Relaxed structures from a DFT study of interstitial Si in Sb2S3 (Pnma)

They can include metastable forms and reference structures, such as a clean host or a free molecule. Learned potentials proposed many of the starting structures, and made any amorphous part.

A periodic cell (S36Sb24Si, charge +2), relaxed in r2SCAN+rVV10 with forces of up to 0.27 eV/Å left:
61
Lattice="0 0 -11.2231 0 -11.4668 0 -11.522 0 0" pbc="T T T"
Si -0.007 -9.482 -10.809
Sb -5.731 -6.957 -10.522
Sb -9.535 -6.765 -10.471
Sb -1.919 -6.744 -10.434
S -9.636 -1.415 -10.094
S -5.782 -1.432 -10.133
S -1.933 -1.428 -10.097
S -9.759 -9.19 -9.603
S -5.765 -9.242 -9.558
S -1.763 -9.173 -9.586
Sb -0.014 -2.552 -8.818
Sb -7.663 -2.515 -8.81
Sb -3.895 -2.509 -8.814
S -7.687 -6.305 -8.737
S -3.831 -6.298 -8.73
S -11.508 -6.192 -8.706
S -7.68 -0.497 -7.322
S -3.853 -0.497 -7.316
S -0.011 -0.527 -7.306
Sb -7.672 -8.298 -7.129
Sb -3.832 -8.301 -7.126
Sb -11.504 -8.222 -7.124
S -9.585 -3.427 -6.571
S -5.761 -3.405 -6.61
S -1.932 -3.434 -6.56
S -5.747 -7.139 -5.984
S -9.566 -7.13 -5.899
S -1.918 -7.127 -5.912
Sb -9.603 -1.17 -5.564
Sb -5.77 -1.159 -5.577
Sb -1.918 -1.167 -5.569
Sb -11.514 -4.54 -4.852
Sb -3.827 -4.552 -4.804
Sb -7.684 -4.546 -4.814
S -0.027 -9.963 -4.629
S -7.67 -9.91 -4.604
S -3.89 -9.905 -4.612
S -11.509 -2.291 -3.847
S -7.671 -2.301 -3.813
S -3.854 -2.313 -3.792
Sb -1.929 -8.849 -3.371
Sb -9.632 -8.861 -3.35
Sb -5.779 -8.805 -3.291
S -9.588 -5.224 -3.09
S -5.76 -5.235 -3.065
S -1.9 -5.208 -3.088
S -9.455 -11.055 -2.043
S -2.095 -11.028 -2.034
S -5.769 -10.923 -1.834
Sb -9.561 -3.253 -1.527
Sb -5.747 -3.234 -1.543
Sb -1.921 -3.217 -1.541
S -7.715 -8.025 -1.037
S -3.822 -8.023 -1.022
S -0.006 -7.95 -1.035
Sb -0.029 -0.298 -0.751
S -11.511 -4.294 -0.256
S -3.812 -4.307 -0.261
S -7.671 -4.331 -0.24
Sb -7.665 -10.323 -0.124
Sb -3.895 -10.319 -0.108

A periodic cell (S36Sb24Si, charge +4), relaxed in r2SCAN+rVV10 with forces of up to 0.12 eV/Å left:
61
Lattice="0 0 -11.2231 0 -11.4668 0 -11.522 0 0" pbc="T T T"
Sb -1.922 -7.008 -10.867
Sb -9.461 -6.885 -10.588
Sb -5.899 -6.879 -10.589
S -9.6 -1.372 -10.195
S -5.788 -1.358 -10.203
S -1.939 -1.397 -10.218
S -1.922 -9.149 -9.603
S -9.688 -9.069 -9.447
S -5.65 -9.056 -9.416
Sb -3.858 -2.513 -8.992
Sb -0.008 -2.514 -8.975
Sb -7.687 -2.483 -8.897
S -7.682 -6.245 -8.771
S -3.69 -6.157 -8.595
S -0.134 -6.158 -8.619
Si -1.908 -5.685 -7.511
S -7.681 -0.494 -7.382
Sb -11.407 -8.387 -7.297
Sb -7.667 -8.363 -7.283
Sb -3.929 -8.399 -7.318
S -3.774 -0.556 -7.328
S -0.083 -0.56 -7.332
S -1.911 -3.691 -6.878
S -9.594 -3.439 -6.618
S -5.758 -3.448 -6.615
S -5.761 -7.256 -6.007
S -9.566 -7.242 -6.003
S -1.875 -7.143 -5.947
Sb -9.596 -1.175 -5.631
Sb -5.772 -1.182 -5.634
Sb -1.932 -0.827 -5.483
Sb -7.675 -4.482 -4.962
S -7.71 -10.044 -4.666
Sb -11.457 -4.566 -4.732
Sb -3.887 -4.577 -4.742
S -3.833 -9.976 -4.599
S -0.046 -9.945 -4.61
S -7.684 -2.267 -3.891
S -3.754 -2.251 -3.95
S -0.089 -2.234 -3.949
Sb -5.808 -8.856 -3.506
Sb -9.59 -8.835 -3.511
Sb -1.944 -8.914 -3.178
S -9.601 -5.168 -3.09
S -5.744 -5.178 -3.097
S -1.911 -5.203 -3.043
S -1.928 -10.957 -1.774
S -5.81 -10.856 -1.822
S -9.562 -10.848 -1.824
Sb -9.597 -3.139 -1.558
Sb -5.736 -3.145 -1.567
Sb -1.904 -3.15 -1.549
S -11.517 -8.031 -1.082
S -3.859 -8.026 -1.077
S -7.673 -7.901 -0.934
S -11.494 -4.251 -0.286
S -7.658 -4.264 -0.334
S -3.823 -4.243 -0.278
Sb -7.693 -10.382 -0.179
Sb -3.847 -10.318 -0.011
Sb -0.001 -10.313 -0.012

A periodic cell (S36Sb24Si), relaxed in r2SCAN+rVV10 with forces of up to 0.37 eV/Å left:
61
Lattice="0 0 -11.2231 0 -11.4668 0 -11.522 0 0" pbc="T T T"
Si -11.515 -9.5 -10.868
Sb -5.686 -6.888 -10.508
Sb -9.505 -6.728 -10.513
Sb -1.855 -6.699 -10.463
S -5.777 -1.226 -10.418
S -9.754 -1.244 -10.167
S -1.818 -1.236 -10.161
S -9.754 -9.149 -9.651
S -1.743 -9.149 -9.631
S -5.739 -9.113 -9.468
Sb -7.224 -2.657 -8.959
Sb -4.276 -2.617 -8.966
Sb -0.019 -2.488 -8.985
S -11.497 -6.195 -8.707
S -7.728 -6.236 -8.745
S -3.747 -6.235 -8.73
S -7.556 -0.66 -7.319
S -4.026 -0.649 -7.281
S -0.006 -0.559 -7.254
Sb -7.677 -8.278 -7.188
Sb -3.82 -8.283 -7.193
Sb -11.499 -8.216 -7.146
S -9.55 -3.548 -6.503
S -1.981 -3.532 -6.521
S -5.814 -3.567 -6.221
S -5.743 -7.106 -6.069
S -9.585 -7.128 -5.91
S -1.882 -7.137 -5.917
Sb -9.614 -1.261 -5.624
Sb -1.956 -1.267 -5.592
Sb -5.795 -1.193 -5.512
Sb -0.023 -4.573 -4.837
S -7.645 -9.867 -4.704
S -3.903 -9.863 -4.697
Sb -7.72 -4.638 -4.709
Sb -3.849 -4.625 -4.722
S -0.016 -10.014 -4.541
S -0.008 -2.295 -3.873
S -3.801 -2.384 -3.681
S -7.769 -2.427 -3.611
Sb -1.946 -8.868 -3.357
Sb -5.77 -8.77 -3.369
Sb -9.594 -8.895 -3.339
S -9.709 -5.267 -2.963
S -5.743 -5.317 -2.973
S -1.862 -5.238 -2.981
S -9.286 -10.996 -1.996
S -2.229 -10.977 -2.01
S -5.76 -10.837 -1.881
Sb -9.589 -3.217 -1.564
Sb -5.761 -3.212 -1.621
Sb -1.932 -3.213 -1.508
S -11.515 -7.954 -1.089
S -7.661 -7.929 -1.025
S -3.852 -7.934 -1.038
Sb -0.015 -0.401 -0.631
S -7.673 -4.282 -0.256
Sb -7.649 -10.263 -0.17
Sb -3.858 -10.256 -0.178
S -3.846 -4.268 -0.224
S -0.042 -4.262 -0.135

A periodic cell (S36Sb24Si, charge +3, atomic moments summing to 0.5 μB), relaxed in r2SCAN+rVV10 with forces of up to 0.12 eV/Å left:
61
Lattice="0 0 -11.2231 0 -11.4668 0 -11.522 0 0" pbc="T T T"
Sb -1.922 -7.004 -10.869
Sb -9.46 -6.877 -10.581
Sb -5.9 -6.863 -10.571
S -9.586 -1.376 -10.205
S -5.811 -1.365 -10.212
S -1.94 -1.388 -10.216
S -1.922 -9.15 -9.608
S -9.699 -9.068 -9.439
S -5.645 -9.056 -9.399
Sb -3.868 -2.485 -8.979
Sb -0.003 -2.494 -8.971
Sb -7.689 -2.497 -8.905
S -7.688 -6.252 -8.748
S -3.688 -6.19 -8.596
S -0.13 -6.181 -8.617
Si -1.905 -5.688 -7.519
S -7.685 -0.513 -7.373
S -3.839 -0.474 -7.397
S -0.015 -0.487 -7.398
Sb -11.41 -8.403 -7.269
Sb -7.667 -8.382 -7.287
Sb -3.919 -8.434 -7.306
S -1.916 -3.689 -6.884
S -9.604 -3.441 -6.62
S -5.749 -3.448 -6.622
S -9.562 -7.251 -5.995
S -5.762 -7.271 -6.012
S -1.866 -7.136 -5.938
Sb -1.926 -0.843 -5.664
Sb -9.608 -1.185 -5.617
Sb -5.767 -1.189 -5.626
Sb -7.675 -4.498 -4.953
S -7.713 -10.045 -4.663
Sb -11.455 -4.538 -4.712
Sb -3.887 -4.547 -4.721
S -3.866 -9.998 -4.593
S -0.029 -9.975 -4.601
S -7.682 -2.273 -3.903
S -3.822 -2.262 -3.863
S -0.017 -2.246 -3.863
Sb -9.578 -8.81 -3.504
Sb -5.825 -8.825 -3.517
Sb -1.948 -8.958 -3.228
S -9.573 -5.19 -3.09
S -5.769 -5.191 -3.093
S -1.908 -5.198 -3.035
S -1.931 -10.965 -1.771
S -9.554 -10.834 -1.817
S -5.818 -10.834 -1.817
Sb -9.586 -3.152 -1.564
Sb -5.737 -3.154 -1.572
Sb -1.901 -3.131 -1.578
S -11.512 -8.023 -1.079
S -3.865 -8.013 -1.068
S -7.669 -7.9 -0.904
S -7.652 -4.306 -0.309
S -11.495 -4.238 -0.303
S -3.818 -4.233 -0.297
Sb -7.694 -10.383 -0.163
Sb -3.848 -10.309 -0.02
Sb -0.003 -10.303 -0.014

A periodic cell (S36Sb24Si, charge +2), relaxed in r2SCAN+rVV10 with forces of up to 0.40 eV/Å left:
61
Lattice="0 0 -11.2231 0 -11.4668 0 -11.522 0 0" pbc="T T T"
Sb -3.865 -10.309 -11.21
Sb -7.704 -10.245 -11.22
Sb -1.918 -6.996 -10.493
Sb -5.802 -6.915 -10.494
Sb -9.605 -6.88 -10.441
S -1.802 -1.463 -10.213
S -9.583 -1.314 -10.225
S -5.838 -1.505 -9.992
S -9.615 -9.151 -9.474
S -5.79 -9.165 -9.489
S -1.924 -9.212 -9.457
Sb -2.803 -3.708 -9.356
Sb -11.419 -2.425 -8.956
Sb -7.833 -2.578 -8.905
S -3.908 -6.282 -8.734
S -7.686 -6.211 -8.725
S -0.004 -6.226 -8.724
Si -4.565 -2.145 -8.386
S -7.79 -0.497 -7.351
S -3.852 -0.432 -7.388
S -0.013 -0.488 -7.335
Sb -11.509 -8.221 -7.189
Sb -7.661 -8.225 -7.184
Sb -3.843 -8.259 -7.043
S -5.679 -3.23 -6.864
S -9.601 -3.424 -6.501
S -1.945 -3.432 -6.489
S -9.574 -7.137 -5.909
S -5.757 -7.114 -5.881
S -1.915 -7.101 -5.903
Sb -9.643 -1.088 -5.637
Sb -5.885 -1.039 -5.553
Sb -1.918 -1.159 -5.516
Sb -0.001 -4.534 -4.914
Sb -7.769 -4.579 -4.725
Sb -3.801 -4.551 -4.749
S -7.693 -10.017 -4.571
S -3.877 -9.977 -4.589
S -0.042 -10.007 -4.574
S -7.599 -2.254 -3.861
S -0.051 -2.278 -3.842
S -3.902 -2.242 -3.842
Sb -9.637 -8.939 -3.29
Sb -5.802 -8.921 -3.264
Sb -1.938 -8.93 -3.261
S -1.947 -5.171 -3.103
S -9.562 -5.147 -3.076
S -5.765 -5.165 -2.969
S -5.769 -10.953 -1.762
S -1.951 -10.965 -1.769
S -9.62 -10.95 -1.784
Sb -1.819 -3.068 -1.686
Sb -5.831 -3.076 -1.632
Sb -9.584 -3.082 -1.503
S -3.846 -8.056 -0.996
S -7.709 -8.008 -1.029
S -0.023 -8.021 -1.034
S -11.479 -4.267 -0.4
S -3.791 -4.269 -0.386
S -7.7 -4.188 -0.257
Sb -0.012 -10.288 -0.038

A periodic cell (S36Sb24Si), relaxed in r2SCAN+rVV10 with forces of up to 0.15 eV/Å left:
61
Lattice="0 0 -11.2231 0 -11.4668 0 -11.522 0 0" pbc="T T T"
Sb -7.625 -10.312 -11.173
Sb -3.859 -10.191 -11.185
Sb -11.421 -10.308 -11.125
Sb -5.75 -6.869 -10.381
Sb -9.527 -6.883 -10.299
Sb -1.863 -6.861 -10.328
S -5.771 -1.482 -10.278
S -1.895 -1.526 -10.277
S -9.606 -1.545 -10.249
S -5.595 -9.21 -9.43
S -1.91 -9.165 -9.405
S -9.513 -9.157 -9.291
Sb -11.52 -2.722 -9.024
Sb -7.654 -2.591 -8.985
Sb -3.848 -2.555 -8.977
S -7.558 -6.319 -8.556
S -3.797 -6.256 -8.606
S -11.497 -6.246 -8.589
S -0.008 -0.691 -7.55
S -7.65 -0.558 -7.484
S -3.845 -0.524 -7.511
Sb -11.431 -8.425 -7.226
Sb -3.854 -8.35 -7.227
Sb -7.662 -8.399 -7.023
S -1.921 -3.573 -6.758
S -9.561 -3.489 -6.738
S -5.717 -3.447 -6.689
S -1.872 -7.195 -5.953
S -5.724 -7.237 -5.853
S -9.604 -7.3 -5.848
Sb -1.885 -1.232 -5.77
Sb -9.629 -1.206 -5.742
Sb -5.769 -1.178 -5.716
S -0.378 -10.37 -5.225
Sb -11.475 -4.544 -5.032
Sb -7.642 -4.578 -4.928
Sb -3.813 -4.54 -4.926
S -7.884 -10.047 -4.514
S -3.983 -10.025 -4.466
S -11.494 -2.291 -4.024
S -7.666 -2.297 -3.981
S -3.849 -2.311 -3.888
Sb -2.716 -7.945 -3.66
Sb -5.957 -8.967 -3.371
Si -0.667 -9.532 -3.325
S -9.571 -5.21 -3.21
S -5.753 -5.229 -3.173
S -1.819 -5.129 -3.206
Sb -9.694 -8.682 -2.988
S -1.481 -10.922 -1.889
S -5.802 -10.921 -1.697
S -9.514 -10.841 -1.652
Sb -5.71 -3.213 -1.68
Sb -9.541 -3.246 -1.625
Sb -1.867 -3.148 -1.592
S -3.795 -7.97 -0.93
S -11.405 -7.975 -0.773
S -7.608 -7.977 -0.762
S -11.471 -4.362 -0.412
S -7.636 -4.361 -0.376
S -3.777 -4.326 -0.418

A periodic cell (S36Sb24Si, charge +3, atomic moments summing to 0.6 μB), relaxed in r2SCAN+rVV10:
61
Lattice="0 0 -11.2231 0 -11.4668 0 -11.522 0 0" pbc="T T T"
Sb -9.567 -6.961 -10.591
Sb -1.991 -6.947 -10.591
Sb -5.775 -6.883 -10.456
S -9.565 -1.423 -10.117
S -5.779 -1.381 -10.132
S -1.999 -1.421 -10.126
S -9.605 -9.187 -9.506
S -1.936 -9.179 -9.514
S -5.773 -9.113 -9.365
Sb -7.642 -2.598 -8.939
Sb -3.9 -2.591 -8.937
Sb -0.015 -2.53 -8.926
S -0.009 -6.375 -8.786
S -7.728 -6.217 -8.755
S -3.808 -6.21 -8.754
S -0.011 -0.541 -7.354
Sb -11.518 -8.482 -7.292
Sb -7.649 -8.26 -7.319
Sb -3.855 -8.245 -7.299
S -7.676 -0.633 -7.289
S -3.853 -0.625 -7.294
S -9.558 -3.497 -6.678
S -1.971 -3.506 -6.663
S -5.751 -3.567 -6.439
Sb -11.51 -5.147 -6.25
S -5.753 -7.203 -5.971
S -9.702 -7.231 -5.942
S -1.803 -7.22 -5.941
Sb -9.603 -1.214 -5.605
Sb -1.928 -1.205 -5.625
Sb -5.771 -1.218 -5.507
Sb -7.628 -4.589 -4.779
Sb -3.893 -4.58 -4.79
S -7.733 -10.072 -4.609
S -3.857 -10.062 -4.609
S -0.033 -10.101 -4.552
S -7.729 -2.326 -3.823
S -3.801 -2.333 -3.805
Si -11.505 -4.443 -3.742
S -11.515 -2.331 -3.681
Sb -5.793 -8.969 -3.404
Sb -9.633 -8.985 -3.308
Sb -1.949 -8.971 -3.318
S -5.77 -5.219 -3.031
S -9.709 -5.202 -2.869
S -1.77 -5.212 -2.865
S -9.586 -10.994 -1.762
S -5.778 -10.958 -1.802
S -1.965 -10.978 -1.764
Sb -5.754 -3.137 -1.553
Sb -1.935 -3.049 -1.366
Sb -9.563 -3.041 -1.344
S -0.012 -8.084 -1.059
S -7.67 -8.026 -1.006
S -3.873 -8.024 -1.022
S -3.856 -4.267 -0.269
S -7.63 -4.264 -0.246
Sb -7.7 -10.319 -0.072
Sb -3.866 -10.311 -0.076
S -11.494 -4.16 -0.132
Sb -0.025 -10.313 -0.019

A periodic cell (S72Sb48Si, charge +2), relaxed in r2SCAN+rVV10:
121
Lattice="0 11.4668 -11.2231 0 -11.4668 -11.2231 -11.522 0 -11.2231" pbc="T T T"
S -11.518 -0.511 -29.816
Sb -9.593 -1.159 -28.069
S -11.52 1.492 -27.024
S -7.688 1.49 -27.025
S -11.52 -2.284 -26.325
S -7.676 -2.291 -26.308
Sb -9.61 2.569 -25.726
S -9.607 -5.2 -25.559
S -9.603 6.231 -25.561
S -5.783 0.544 -24.279
S -9.601 0.532 -24.236
Sb -9.598 -3.172 -24.041
Sb -5.755 -3.207 -24.036
S -11.519 -7.935 -23.507
S -11.52 3.45 -23.453
S -7.676 3.452 -23.456
S -7.703 -4.282 -22.759
S -11.518 7.142 -22.739
S -7.663 7.165 -22.743
Sb -3.904 1.155 -22.615
Sb -7.707 1.184 -22.458
Si -11.519 -9.464 -22.06
Sb -9.552 -6.762 -21.714
Sb -5.758 4.543 -21.745
Sb -9.594 4.583 -21.699
S -9.604 -1.413 -21.403
S -5.765 -1.426 -21.406
S -1.923 -1.449 -21.351
S -9.592 10.018 -21.35
S -9.756 -9.169 -20.847
S -5.709 2.27 -20.761
S -1.761 2.297 -20.847
S -9.59 2.3 -20.718
Sb -11.52 -2.513 -20.139
Sb -7.691 -2.511 -20.139
Sb -3.888 -2.522 -20.094
Sb -11.519 8.909 -20.072
Sb -7.628 8.944 -20.092
S -7.715 -6.293 -19.962
S -3.868 -6.256 -19.965
S -11.519 -6.2 -19.959
S -7.647 5.212 -19.966
S -3.797 5.177 -19.958
S -11.52 5.216 -19.949
S -7.684 -0.502 -18.605
S -3.858 -0.498 -18.594
S -7.657 10.967 -18.59
Sb -11.52 3.177 -18.455
Sb -7.655 3.173 -18.478
Sb -7.704 -8.282 -18.347
Sb -3.811 3.185 -18.349
Sb 0.001 3.257 -18.345
S -9.598 -3.429 -17.842
S -5.764 -3.421 -17.848
S -1.928 -3.42 -17.844
S -9.591 8.045 -17.843
S -5.755 8.043 -17.842
S -5.803 -7.16 -17.198
S -1.943 -7.19 -17.193
S -9.579 4.274 -17.195
S -5.715 4.303 -17.199
S -9.608 -7.112 -17.132
S -1.911 4.353 -17.127
Sb -5.771 -1.158 -16.854
Sb -9.601 -1.169 -16.846
Sb -1.923 -1.158 -16.848
Sb -5.745 10.306 -16.849
Sb -7.683 -4.546 -16.08
Sb -3.84 -4.545 -16.076
Sb 0.001 -4.548 -16.089
Sb -7.681 6.919 -16.077
Sb -3.838 6.919 -16.077
S -3.876 -9.94 -15.853
S -7.646 1.524 -15.856
S -3.83 1.489 -15.802
S -11.519 -2.289 -15.101
S -7.683 -2.298 -15.075
S -3.843 -2.287 -15.087
S -3.835 9.164 -15.066
Sb -1.923 -8.847 -14.663
Sb -9.598 2.619 -14.664
Sb -5.744 2.613 -14.558
Sb -5.777 -8.852 -14.547
Sb -1.909 2.568 -14.501
S -5.756 -5.22 -14.331
S -1.916 -5.198 -14.336
S -5.766 6.242 -14.33
S -1.914 6.23 -14.336
S -2.077 -11.034 -13.302
S -9.446 0.436 -13.301
S -5.741 0.548 -13.057
S -1.92 0.53 -13.014
Sb -9.593 -3.256 -12.795
Sb -5.764 -3.202 -12.811
Sb -1.925 -3.168 -12.82
Sb -1.924 8.211 -12.796
S -3.817 -8.013 -12.287
S -7.706 3.457 -12.283
S -3.841 3.451 -12.236
S -3.821 -4.278 -11.537
S -0.001 -4.251 -11.537
S -3.854 7.166 -11.52
Sb -7.621 1.154 -11.393
Sb -0.004 1.17 -11.265
Sb -3.819 1.185 -11.235
Sb -1.941 -6.754 -10.469
Sb -5.743 4.547 -10.515
Sb -1.914 4.582 -10.481
S -5.755 -1.424 -10.182
S -1.917 -1.412 -10.179
S -5.809 2.27 -9.541
S -1.931 2.3 -9.498
Sb -3.828 -2.511 -8.916
S -3.835 -0.503 -7.379
S 0.001 -0.507 -7.373
Sb -3.863 3.173 -7.248
S -1.923 -3.43 -6.616
Sb -1.911 -1.166 -5.627
Sb 0.001 -4.542 -4.876
S 0.001 1.479 -4.652
Sb -0.002 -0.293 -0.802

A periodic cell (S72Sb48Si, charge +4), relaxed in r2SCAN+rVV10:
121
Lattice="0 11.4668 -11.2231 0 -11.4668 -11.2231 -11.522 0 -11.2231" pbc="T T T"
S -11.501 -0.505 -29.834
Sb -11.361 3.06 -29.727
Sb -9.592 -1.183 -28.078
S -7.656 1.413 -27.088
S -11.487 1.492 -27.05
S -11.521 -2.293 -26.323
S -7.669 -2.315 -26.333
Sb -9.58 2.586 -25.895
S -9.618 -5.225 -25.567
S -9.6 6.237 -25.526
S -5.765 0.517 -24.262
S -9.529 0.565 -24.273
Sb -9.619 -3.201 -24.07
Sb -5.766 -3.197 -23.971
S -11.516 -8.053 -23.508
S -7.631 3.478 -23.423
S -11.521 -4.282 -22.765
S -7.691 -4.307 -22.775
S -7.665 7.16 -22.769
S -11.52 7.173 -22.729
Sb -7.736 1.105 -22.573
Sb -3.808 1.11 -22.513
Sb -9.33 -6.936 -21.818
Sb -6.035 4.55 -21.79
Sb -9.745 4.59 -21.667
S -5.774 -1.456 -21.424
S -9.599 -1.404 -21.402
S -1.921 -1.424 -21.411
S -9.589 10.01 -21.424
S -9.652 2.278 -20.771
S -1.923 2.289 -20.805
S -9.654 -9.091 -20.633
S -5.702 2.392 -20.59
Sb -11.514 -2.573 -20.207
Sb -7.695 -2.531 -20.127
Sb -3.84 -2.518 -20.139
Sb -11.521 8.947 -20.135
Sb -7.663 8.937 -20.128
S -7.573 -6.281 -19.979
S -3.781 -6.284 -19.962
S -7.8 5.185 -19.968
S -3.694 5.291 -19.808
S -7.691 -0.528 -18.607
S -3.858 -0.503 -18.61
Sb -4.022 3.051 -18.569
S -7.666 10.939 -18.609
Sb -7.576 -8.357 -18.472
Sb -7.796 3.105 -18.463
S -1.921 -3.423 -17.857
S -9.593 8.013 -17.851
S -9.599 -3.479 -17.838
S -5.769 -3.451 -17.844
S -5.758 7.985 -17.842
S -9.507 -7.261 -17.234
S -5.708 -7.21 -17.181
S -1.923 -7.192 -17.161
S -5.849 4.187 -17.242
S -9.666 4.257 -17.172
S -1.88 4.277 -17.16
Sb -9.596 -1.218 -16.859
Sb -1.918 -1.173 -16.861
Sb -5.757 10.246 -16.861
Sb -5.763 -1.18 -16.849
Sb -3.826 -4.564 -16.077
Sb -0.014 -4.562 -16.079
Sb -7.647 -4.548 -16.134
Sb -7.716 6.913 -16.139
Sb -11.453 -4.621 -15.966
Sb -3.905 6.835 -15.974
S -7.711 1.411 -15.858
S -3.797 -10.063 -15.82
S -3.86 1.482 -15.811
S -3.759 9.156 -15.165
S -7.688 -2.309 -15.103
S -3.837 -2.293 -15.1
Sb -5.774 2.578 -14.668
Sb -5.765 -8.96 -14.614
Sb -1.925 -8.889 -14.562
Sb -9.601 2.509 -14.613
Sb -1.927 2.502 -14.366
S -5.743 -5.223 -14.342
S -1.92 -5.225 -14.317
S -5.758 6.238 -14.311
S -1.92 6.209 -14.273
S -1.922 -10.95 -13.012
S -1.913 0.443 -13.032
S -9.604 0.521 -13.03
S -5.836 0.561 -13.049
Sb -5.743 -3.201 -12.843
Sb -1.917 -3.183 -12.809
Sb -1.921 8.252 -12.783
Sb -9.595 -3.199 -12.749
S -3.854 -8.053 -12.282
S -3.82 3.389 -12.315
S -0.016 3.394 -12.304
S -7.721 3.47 -12.225
S -3.835 -4.28 -11.539
S -3.844 7.17 -11.505
Sb -0.012 -10.347 -11.267
Sb -7.641 1.11 -11.335
Sb -3.854 1.144 -11.244
Sb -0.007 1.152 -11.233
Sb -1.921 -7.058 -10.853
Sb -1.913 4.528 -10.578
Sb -5.631 4.593 -10.446
S -1.914 -1.456 -10.213
S -5.754 -1.405 -10.176
S -1.923 2.248 -9.58
S -5.709 2.277 -9.556
Sb -3.836 -2.575 -8.99
S -0.065 5.188 -8.732
S -0.131 -6.191 -8.606
Si -1.902 -5.748 -7.5
S -3.747 -0.613 -7.339
S -0.083 -0.611 -7.338
Sb -3.808 3.15 -7.209
Sb -0.035 3.149 -7.207
S -1.909 -3.749 -6.864
Sb -1.917 -0.875 -5.49
S -0.052 1.403 -4.591
S -0.072 -2.301 -3.928

A periodic cell (S72Sb48Si), relaxed in r2SCAN+rVV10:
121
Lattice="0 11.4668 -11.2231 0 -11.4668 -11.2231 -11.522 0 -11.2231" pbc="T T T"
Sb -9.646 -1.153 -28.074
S -7.721 1.532 -27.029
S -7.661 -2.241 -26.358
Sb -9.646 2.625 -25.728
S -9.559 -5.148 -25.519
S -9.762 6.172 -25.423
S -9.607 0.578 -24.254
S -5.803 0.605 -24.33
Sb -5.767 -3.186 -24.14
Sb -9.584 -3.047 -23.873
S -11.496 -7.975 -23.551
S -7.676 3.496 -23.467
S -7.626 -4.251 -22.755
S -11.404 -4.278 -22.692
Sb -3.893 1.176 -22.687
S -7.753 7.204 -22.678
Sb -11.439 1.127 -22.496
Sb -7.658 1.235 -22.437
Sb -5.763 4.581 -21.77
Sb -9.583 -6.782 -21.71
S -5.776 -1.247 -21.652
Sb -9.571 4.605 -21.697
S -9.765 -1.327 -21.607
S -1.823 -1.24 -21.437
S -9.665 10.065 -21.315
S -9.774 -9.206 -20.87
S -1.768 2.302 -20.889
S -5.726 2.304 -20.8
S -9.566 2.31 -20.732
Sb -7.268 -2.676 -20.255
Sb -11.447 -2.521 -20.303
Sb -4.309 -2.676 -20.218
S -3.781 5.137 -19.979
S -7.639 5.221 -19.965
Sb -7.655 8.951 -20.029
S -7.756 -6.283 -19.948
S -3.816 -6.184 -19.904
S -11.477 5.211 -19.905
S -7.538 -0.68 -18.568
S -11.397 -0.547 -18.597
S -7.717 11.012 -18.599
S -4.038 -0.68 -18.547
S -0.125 -0.537 -18.53
Sb -11.461 3.174 -18.415
Sb -7.622 3.174 -18.448
Sb -0.016 3.248 -18.351
Sb -7.721 -8.28 -18.328
Sb -3.798 3.154 -18.328
S -5.775 8.1 -17.928
S -9.63 8.063 -17.846
S -9.505 -3.556 -17.725
S -2.026 -3.541 -17.724
S -5.785 -3.584 -17.426
S -5.83 -7.16 -17.207
S -9.519 4.285 -17.174
S -5.681 4.328 -17.219
S -1.848 -7.229 -17.139
S -9.651 -7.109 -17.124
S -1.927 4.356 -17.142
Sb -9.588 -1.247 -16.891
Sb -5.762 10.329 -16.877
Sb -1.969 -1.265 -16.814
Sb -5.78 -1.187 -16.767
Sb -11.442 -4.55 -16.098
Sb -3.798 6.941 -16.12
Sb -0.015 -4.572 -16.025
Sb -7.764 6.929 -16.049
S -3.873 -9.925 -15.875
Sb -7.646 -4.66 -15.871
Sb -3.837 -4.632 -15.918
S -7.558 1.55 -15.898
S -11.434 1.432 -15.783
S -3.801 1.492 -15.805
S -0.023 1.516 -15.777
S -11.518 -2.292 -15.114
S -0.019 -2.271 -15.097
S -3.851 9.205 -15.145
S -7.748 -2.441 -14.789
S -3.791 -2.413 -14.833
Sb -1.888 -8.846 -14.703
Sb -5.768 -8.807 -14.6
Sb -9.5 2.583 -14.588
Sb -5.694 2.6 -14.544
Sb -1.905 2.569 -14.43
S -5.773 6.25 -14.382
S -1.993 6.236 -14.336
S -1.784 -5.262 -14.204
S -5.748 -5.321 -14.116
S -2.174 -11.046 -13.312
S -9.284 0.469 -13.232
S -5.657 0.548 -13.032
S -1.931 0.523 -12.98
Sb -9.626 -3.234 -12.812
Sb -5.79 -3.21 -12.751
Sb -1.919 -3.176 -12.809
Sb -1.979 8.19 -12.772
S -3.821 -7.969 -12.321
S -7.623 3.472 -12.222
S -3.821 3.468 -12.163
S -0.006 3.467 -12.224
S -3.754 -4.27 -11.465
Sb -7.62 1.121 -11.457
S -3.946 7.172 -11.527
S -0.143 7.173 -11.421
Sb -3.786 1.216 -11.15
Si -0.003 -9.506 -10.882
Sb -1.962 -6.762 -10.508
Sb -5.728 4.57 -10.445
Sb -1.856 4.601 -10.437
S -1.908 -1.406 -10.154
S -5.761 -1.44 -10.135
S -5.724 2.335 -9.394
S -1.921 2.331 -9.403
Sb -3.824 -2.529 -8.886
Sb -0.087 8.95 -8.948
S -0.002 -6.223 -8.742
S -3.796 -0.476 -7.4
Sb -3.841 3.178 -7.318
S -1.897 -3.428 -6.628
Sb -1.884 -1.165 -5.666
Sb -0.159 -0.394 -0.741
